DFT results

Se(Cd) in wurtz-stannite Ag2CdSiS4 (1 in every 4 substituted) was studied in r2SCAN meta-GGA, where its theoretical widest gap near the Fermi level equals 1.608 eV and its theoretical gap between filled and empty levels equals 1.608 eV. Measurements on undoped Ag2CdSiS4 (Pmn21) find a band gap of 2.56 eV (powder, diffuse reflectance). Pd substituting for Al (site 2 of 3) in Al4CO4 in Cmc21 (1 in 24) was studied in GGA-PBEsol (remark: doubtful), where its theoretical widest gap near the Fermi level equals 1.120 eV. Within HSE06 hybrid DFT, In2Ga3P2Sb3 in Cm is found to have a theoretical widest gap near the Fermi level of 0.588 eV and a theoretical gap between filled and empty levels of 0.588 eV. Within GGA-PBEsol, SiO2 in Cc is found to have a theoretical widest gap near the Fermi level of 5.622 eV and a theoretical gap between filled and empty levels of 5.622 eV. As measured, SiO2 (phase not stated) has a band gap of 9.0 eV (indirect). Within r2SCAN+D3(BJ), Hf3TiS8 in R-3m, No. 166 is found to have a theoretical widest gap near the Fermi level of 0.852 eV and a theoretical gap between filled and empty levels of 0.852 eV. Zr(Ta) in KGeTaS5 in P-1, No. 2 (1 in every 6 substituted) was studied in r2SCAN+rVV10, where its theoretical widest gap near the Fermi level equals 1.396 eV and its theoretical gap between filled and empty levels equals 0.000 eV. Within DD-RSH-CAM, Ba3Y4O9 in R3, No. 146 is found to have a theoretical widest gap near the Fermi level of 6.251 eV and a theoretical gap between filled and empty levels of 6.251 eV. When it is measured, the band gap is 5.59 eV (powder, diffuse reflectance). Within DD-r2SCANH, Se(Cl) in Rb2ZrClBr5 in I4mm, No. 107 (1 in every 4 substituted) (remark: doubtful: the cell's symmetry or starting geometry may have kept it from a lower structure) is found to have a theoretical widest gap near the Fermi level of 2.777 eV and a theoretical gap between filled and empty levels of 2.777 eV. Within r2SCAN meta-GGA, Pb(Cu) in CuInSSe in I212121, No. 24 (1 in every 8 substituted) is found to have a theoretical widest gap near the Fermi level of 0.252 eV and a theoretical gap between filled and empty levels of 0.000 eV. Measurements on undoped CuInSSe (alloy, I-42d) find a band gap of 1.2 eV. Neutral V(Ga) (site 1 of 4) in Ga4Se3S in Pmn21, No. 31 (supercell size: 32 atoms) was studied in r2SCAN+D3(BJ), where its theoretical widest gap near the Fermi level equals 1.345 eV and its theoretical gap between filled and empty levels equals 0.000 eV. Pb(Bi) in Bi2OS2 in Ibam, No. 72 (1 in every 12 substituted) was studied in HSE06 hybrid DFT, where its theoretical widest gap near the Fermi level equals 1.505 eV and its theoretical gap between filled and empty levels equals 0.000 eV. Measurements on undoped Bi2OS2 (tetragonal layered, CeOBiS2 type, P4/nmm) find a band gap of 0.99 eV (powder, diffuse reflectance). Within HSE06 hybrid DFT, Ga(Ge) in willemite-type zinc germanate (1 in every 6 substituted) is found to have a theoretical widest gap near the Fermi level of 3.208 eV, a theoretical gap between filled and empty levels of 0.421 eV, a net spin moment of the cell of 1 μB and a largest spin moment on one atom of 0.605 μB. In the lab, undoped Zn2GeO4 (R-3) shows a band gap of 4.68 eV. Within SCAN0, neutral Y(Sc) (site 5 of 6) in YSc6GaN8 in Pmm2, No. 25 (supercell size: 32 atoms) (remark: doubtful: the cells may differ in a second way, such as a distortion that only some of them made, so their differences needn't come from the stated change) is found to have a theoretical widest gap near the Fermi level of 2.232 eV and a theoretical gap between filled and empty levels of 2.232 eV. Within HSE06 hybrid DFT, Se(N) in SiN2 in Pa-3, No. 205 (1 in every 16 substituted) is found to have a theoretical widest gap near the Fermi level of 2.800 eV, a theoretical gap between filled and empty levels of 1.502 eV, a net spin moment of the cell of 1 μB and a largest spin moment on one atom of 0.312 μB. Within DD-PBE0, neutral V(S) in Cs2Pt3S4 in Fmmm, No. 69 (supercell size: 36 atoms) is found to have a theoretical widest gap near the Fermi level of 2.415 eV and a theoretical gap between filled and empty levels of 2.415 eV. Within HSE06 hybrid DFT, Sb(Te) (site 2 of 3) in Zn3SeTe2 in Pmm2, No. 25 (1 in every 8 substituted) is found to have a theoretical widest gap near the Fermi level of 1.214 eV and a theoretical gap between filled and empty levels of 0.000 eV. Within HSE06 hybrid DFT, As(Si) in TaIrSi in F-43m, No. 216 (1 in every 16 substituted) is found to have a theoretical widest gap near the Fermi level of 1.420 eV and a theoretical gap between filled and empty levels of 0.000 eV. Within B3PW91, a neutral Se vacancy (next to 2 Mn) in CsGdMnSe3 in Cmcm (36-atom cell) (remark: not the ground state; doubtful: the run may have ended in a false, metastable or unconverged electronic or spin state) is found to have a theoretical widest gap near the Fermi level of 1.084 eV and a net spin moment of the cell of 70 μB. Within HISS, Bi(P) in wurtzite-derived Mg2PN3 (1 in every 8 substituted) is found to have a theoretical widest gap near the Fermi level of 4.115 eV and a theoretical gap between filled and empty levels of 4.115 eV. In the lab, undoped Mg2PN3 (Cmc21) shows an optical gap of 5.0 eV (at an unstated temperature, by diffuse reflectance spectroscopy). As(O) (4-fold site) in cubic indium germanate (1 in every 28 substituted) was studied in HISS (remark: doubtful), where its theoretical widest gap near the Fermi level equals 1.830 eV. Experiment gives undoped In2Ge2O7 (C2/m) a band gap of 4.43 eV. A neutral As-on-P antisite (site 3 of 4) in InGa7P7As in Cm (32-atom cell) was studied in DD-RSH-CAM, where its theoretical widest gap near the Fermi level equals 2.076 eV and its theoretical gap between filled and empty levels equals 2.076 eV. Within HSE06 hybrid DFT, neutral Cl(i) in RbCuCl3 (rubidium copper trichloride) in C2/c, No. 15 (supercell size: 40 atoms) (remark: doubtful: the result may have an error that comes from the set-up or the analysis) is found to have a theoretical widest gap near the Fermi level of 1.565 eV. Fr2PoCl4Br2 in I4/mmm, No. 139 was studied in HSE06 hybrid DFT, where its theoretical widest gap near the Fermi level equals 3.719 eV and its theoretical gap between filled and empty levels equals 3.719 eV. AgAlS2 in R-3m was studied in HSE06 hybrid DFT, where its theoretical widest gap near the Fermi level equals 2.683 eV and its theoretical gap between filled and empty levels equals 2.683 eV. As measured, AgAlS2 (chalcopyrite, I-42d) has a band gap of 3.13 eV. N(O) in Ra2FeTaO6 in Fm-3m, No. 225 (1 in every 24 substituted) was studied in HSE06 hybrid DFT (remark: not the ground state), where its theoretical widest gap near the Fermi level equals 1.858 eV, its theoretical gap between filled and empty levels equals 1.858 eV, its net spin moment of the cell equals 19 μB and its largest spin moment on one atom equals 4.223 μB. Neutral V(Sn) in SrSn2Se3 in P-3m1, No. 164 (supercell size: 24 atoms) was studied in HSE06 hybrid DFT, where its theoretical widest gap near the Fermi level equals 0.552 eV and its theoretical gap between filled and empty levels equals 0.472 eV. A neutral O vacancy in KCdCO3F in P-6c2 (42-atom cell) was studied in r2SCAN+rVV10, where its theoretical widest gap near the Fermi level equals 2.868 eV and its theoretical gap between filled and empty levels equals 2.868 eV. Experimentally, undoped KCdCO3F (P-6m2) has an optical gap of 5.11 eV (powder, diffuse reflectance). Neutral V(Se) (next to 3 Co) in Sr2CoZnO2Se2 in Cm, No. 8 (supercell size: 32 atoms) was studied in HSE06 hybrid DFT (remark: doubtful: the cell, or its vacuum, may be too small for this result), where its theoretical widest gap near the Fermi level equals 1.692 eV and its theoretical gap between filled and empty levels equals 1.692 eV. Within HSE06 hybrid DFT, La(Ac) in K2AcBiSe4 in P2/m, No. 10 (1 in every 4 substituted) is found to have a theoretical widest gap near the Fermi level of 2.379 eV and a theoretical gap between filled and empty levels of 2.379 eV. Within HSE06 hybrid DFT, neutral V(As) (next to 3 Al and 1 Ga) in Al4GaP3As2 in Cm, No. 8 (supercell size: 30 atoms) is found to have a theoretical widest gap near the Fermi level of 0.905 eV, a theoretical gap between filled and empty levels of 0.414 eV, a net spin moment of the cell of 1 μB and a largest spin moment on one atom of 0.212 μB. Sc5GaN6 in Pmmm, No. 47 was studied in HISS, where its theoretical widest gap near the Fermi level equals 1.949 eV and its theoretical gap between filled and empty levels equals 1.949 eV. Within r2SCAN meta-GGA, Bi3InO6 in R-3, No. 148 is found to have a theoretical widest gap near the Fermi level of 2.723 eV and a theoretical gap between filled and empty levels of 2.723 eV.